Calculated properties

Task: estimate the HSE06@PBE result for tungsten(IV) oxide (WO2) (P63/mmc, hexagonal).
Answer: calculated band gap 1.72 eV

Q: What does SevenNet-0 (machine-learned potential) give for YAl3 (Pm-3m) (on the lattice of YPt3)?
A: The Hill-averaged shear modulus GH is 52.22 GPa, the polycrystalline Young's modulus (Hill) is 136.8 GPa, the elastic constant C11 is 172.0 GPa, the elastic constant C12 is 93.65 GPa, the elastic constant C44 is 63.29 GPa and the Hill-averaged Poisson ratio is 0.310.

When Si3N4 (P63/m) is measured, the volume is 10.42 Å³/atom (diffraction).
Q: What does PET-OMat-S+D3(BJ) (machine-learned potential) give for beta-trisilicon tetranitride (P63/m, hexagonal)?
A: The V/N is 10.4 A^3/atom.

As measured, Pd (Fm-3m) has a bulk modulus of 190.9 GPa (fcc).
Q: What does WC give for palladium (Pd) (Fm-3m, cubic)?
A: The bulk modulus is 203 GPa.

Task: estimate the LDA result for PbTi2MnO6 (R3, rhombohedral) (remark: doubtful).
Answer: directional harmonic mean hole mass ⟨1/mh*⟩⁻¹ 3.836 m0

Q: What does GW (G0W0 from PBE) give for ordered Si0.5Ge0.5 (P3m1, trigonal)?
A: The calculated smallest direct gap is 1.119 eV.

Task: estimate the PBE result for GaIn3Sb2P2 (Cmm2, orthorhombic) (under an applied pressure of 4 GPa) (remark: without LO-TO splitting).
Answer: maximum zone-center phonon frequency (no LO-TO splitting) 315 cm⁻¹

Q: What does WC give for Co3Fe3S8 (R-3m, rhombohedral)?
A: The density of states within about 0.4 eV of the Fermi energy is 0.832 states/eV per atom, the near-EF spin polarization is -23.89 % and the maximum spin magnetic moment on a single atom is 1.345 Bohr magnetons.

Q: What does PW91 give for SnAuAg2 (Pmm2, orthorhombic)?
A: The density of states within about 0.2 eV of the Fermi energy is 0.271 states/eV per atom.

Q: What does PET-OMAD-S (machine-learned potential) give for NbTaCN (P4/mmm, tetragonal)?
A: The enthalpy of formation is -0.90 eV atom⁻¹.

Task: estimate the LDA result for Sr2ScTaO6 (Pmm2) (remark: doubtful).
Answer: V/N 12.8 A^3/atom

Q: What does PET-OMat-S+D3(BJ) (machine-learned potential) give for Nb2Pd3S8 (Pbam, orthorhombic)?
A: The enthalpy of formation is -0.77 eV atom⁻¹.

Q: What does r2SCAN give for TaAs (I41md) (-1.5% biaxial strain in the (110) plane)?
A: The V/N is 17.0 A^3/atom.

Task: estimate the PET-OMat-S (machine-learned potential) result for Si4CGe3 (Amm2, orthorhombic).
Answer: V/N 18.6 A^3/atom

Q: What does AM05 give for AlB2N3 (Cmc21)?
A: The electron effective mass is 0.88 m0.

Task: estimate the MACE-MPA-0 (machine-learned potential) result for aluminium nitride (AlN) (P-6m2, hexagonal).
Answer: energy difference ΔE with respect to the zincblende phase 740.0 meV/atom

Task: estimate the PBEsol result for ordered Sn0.2Si0.8 (Cm, monoclinic) ((001) biaxial strain, ε = -2.4%).
Answer: longest Sn–neighbour distance in the first coordination sphere 2.584 angstrom and perpendicular strain ε⊥ along the (001) normal 1.251 %

Task: estimate the GFN1-xTB (tight binding) result for AlGa2PAs2 (P3m1, trigonal) ((11-20) biaxial strain, ε = +0.75%).
Answer: energy relative to the unstrained structure 0.907 meV/atom and average in-plane stress (tensile positive) 0.855 GPa

Q: What does LDA give for InBNP (P3m1, trigonal) (remark: without LO-TO splitting)?
A: The maximum zone-center phonon frequency (no LO-TO splitting) is 803 cm⁻¹.

Q: What does LDA give for GaBP2 (P3m1, trigonal) ((0001) biaxial strain, ε = +1%)?
A: The calculated band gap is 0.34 eV.

Q: What does r²SCAN+rVV10 give for HfSeTe (P-6m2, hexagonal)?
A: The density of states within about 0.2 eV of the Fermi energy is 0.233 states/eV per atom.

In the lab, unstrained HfS3 (ZrSe3 type, P21/m) shows an optical gap of 2.8 eV (optical absorption).
Task: estimate the LDA (VWN) result for HfS3 (P21/m) (+4.5% biaxial strain in the (001) plane, other dimensions held).
Answer: calculated band gap 1.09 eV

Q: What does r²SCAN+rVV10 give for PbNiTh (P-62m, hexagonal)?
A: The enthalpy of formation is -0.40 eV atom⁻¹.

Experimentally, Cd0.8Zn0.2Te (alloy, F-43m) has an optical gap of 1.57 eV (300 K, transmission cut-on energy, optical transmission).
Task: estimate the HSE06@PBE result for ordered Cd0.8Zn0.2Te (Cm, monoclinic) ((001) biaxial strain, ε = -1.5%).
Answer: calculated band gap 1.57 eV